Computed values

Experiment gives unstrained CuGaS2 (gallite, I-42d) a density of 4.35 g/cm³ (calculated from X-ray cell). GGA-PBEsol gives CuGaS2 (P3m1, no. 156) (ε_biax = +1% in the (0001) plane) an a-axis lattice constant of 3.788 angstrom, a cell length c of 6.129 angstrom, a density of 4.304 g/cc, a d_max from S to its first coordination shell of 2.410 angstrom and a relative change in the (0001) interplanar spacing of -0.603 %.

r²SCAN predicts that Ti2TaVSi4 (Pmmm, no. 47) (+0.75% strain applied along the [010] axis) has an a-axis lattice constant of 3.513 angstrom, a b-axis lattice constant of 4.426 angstrom, a cell length c of 7.428 angstrom, a density of 6.327 g/cc, an avg. NN distance rNN of 2.537 angstrom and a shortest Ta–neighbor distance in the first coordination shell of 2.599 angstrom.

GGA-PBEsol gives Si5Ge2Sn3 (R3m) (-4.5% biaxial strain in the (0001) plane) an a-axis lattice constant of 3.896 angstrom, a cell length c of 52.98 angstrom, a density of 4.591 g/cc, an avg. NN distance rNN of 2.439 angstrom, a shortest Si–neighbor distance in the first coordination shell of 2.350 angstrom and a d_max from Si to its first coordination shell of 2.545 angstrom.

r²SCAN gives CuZnSe2 (R3m, no. 160) (ε_biax = +2% in the (0001) plane) an a-axis lattice constant of 3.993 angstrom, a cell length c of 19.05 angstrom, a density of 5.431 g/cc, an avg. NN distance rNN of 2.416 angstrom, a shortest Cu–neighbor distance in the first coordination shell of 2.401 angstrom and a d_max from Cu to its first coordination shell of 2.416 angstrom.

rev-vdW-DF2 gives Ge2Ga2Te5 (P-3m1, no. 164) an a-axis lattice constant of 4.121 angstrom, a cell length c of 16.62 angstrom, a density of 6.269 g/cc, an avg. NN distance rNN of 2.841 angstrom, a shortest Te–neighbor distance in the first coordination shell of 2.747 angstrom and a d_max from Te to its first coordination shell of 3.092 angstrom.

In experiments on Si2N2O (Cmc21), a = 8.843, b = 5.473, c = 4.835 Å (diffraction, on the paper's own axes). In experiments on unstrained Si2N2O (orthorhombic, Cmc21), the density is 2.81 g/cm³ (theoretical (full) density). GGA-PBEsol gives sinoite (Si2N2O) (ε_biax = -3% in the (001) plane) an a-axis lattice constant of 8.663 angstrom, a b-axis lattice constant of 5.356 angstrom, a cell length c of 4.891 angstrom, a density of 2.933 g/cc, an avg. NN distance rNN of 1.661 angstrom and a shortest O–neighbor distance in the first coordination shell of 1.624 angstrom.

GGA-PBEsol predicts that MgCdZn6O8 (Cm) has an a-axis lattice constant of 10.54 angstrom, a b-axis lattice constant of 6.554 angstrom, a cell length c of 7.735 angstrom, a density of 5.558 g/cc, an avg. NN distance rNN of 1.977 angstrom and a lattice angle β of the conventional cell of 132.7 degrees.

GGA-PBEsol gives Hf3Zr2CN4 (Immm, no. 71) (ε_biax = +2.4% in the (001) plane) an a-axis lattice constant of 3.286 angstrom, a b-axis lattice constant of 4.645 angstrom, a cell length c of 15.84 angstrom, a density of 10.80 g/cc, an avg. NN distance rNN of 2.275 angstrom and a shortest Zr–neighbor distance in the first coordination shell of 2.294 angstrom.

GGA-PBEsol predicts that Ir3Se8 (R-3, no. 148) has an a-axis lattice constant of 8.459 angstrom, a cell length c of 10.22 angstrom, a density of 9.503 g/cc and an avg. NN distance rNN of 2.472 angstrom.

PBE+D3(BJ) gives W3MoSe6Te2 (Pm) (-0.8% biaxial strain in the (001) plane) an a-axis lattice constant of 5.719 angstrom, a b-axis lattice constant of 3.307 angstrom, a cell length c of 13.16 angstrom, a density of 9.184 g/cc, an avg. NN distance rNN of 2.560 angstrom and a shortest Se–neighbor distance in the first coordination shell of 2.528 angstrom.

In experiments on ZrRuSi (P-62m), a = 6.684, c = 3.672 Å (diffraction). GGA-PBE gives ZrRuSi (P-62m, no. 189) an a-axis lattice constant of 6.702 angstrom, a cell length c of 3.709 angstrom, a density of 7.609 g/cc, an avg. NN distance rNN of 2.587 angstrom, a shortest Ru–neighbor distance in the first coordination shell of 2.473 angstrom and a d_max from Ru to its first coordination shell of 3.049 angstrom.

GGA-PBE gives ordered Ge0.75Si0.25O2 (Immm, no. 71) (-2.4% strain applied along the [100] axis) an a-axis lattice constant of 5.569 angstrom, a b-axis lattice constant of 6.311 angstrom, a cell length c of 6.325 angstrom, a density of 5.587 g/cc, an avg. NN distance rNN of 1.828 angstrom and a shortest Si–neighbor distance in the first coordination shell of 1.775 angstrom.

PBE+D3(BJ) gives TiMoS4 (P-6m2, no. 187) (-0.75% strain applied along the [1-100] axis) an a-axis lattice constant of 3.203 angstrom, a cell length c of 11.86 angstrom, a density of 4.265 g/cc, an avg. NN distance rNN of 2.405 angstrom, a shortest Ti–neighbor distance in the first coordination shell of 2.403 angstrom and a d_max from Ti to its first coordination shell of 2.404 angstrom.

GGA-PBE gives HfVO4 (Cmmm, no. 65) (-1% strain applied along the [001] axis) an a-axis lattice constant of 6.606 angstrom, a b-axis lattice constant of 6.677 angstrom, a cell length c of 3.089 angstrom, a density of 7.152 g/cc, an avg. NN distance rNN of 1.970 angstrom and a shortest Hf–neighbor distance in the first coordination shell of 2.064 angstrom.

GGA-PBE gives Cs4ZrSnI12 (R-3m, no. 166) an a-axis lattice constant of 8.517 angstrom, a cell length c of 41.59 angstrom, a density of 4.318 g/cc and an avg. NN distance rNN of 3.196 angstrom.

GGA-PBEsol predicts that CuPt-ordered In2PAs (R3m) (-2% biaxial strain in the (0001) plane) has an a-axis lattice constant of 4.139 angstrom, a cell length c of 20.95 angstrom, a density of 5.378 g/cc, an avg. NN distance rNN of 2.548 angstrom, a shortest In–neighbor distance in the first coordination shell of 2.537 angstrom and a d_max from In to its first coordination shell of 2.620 angstrom.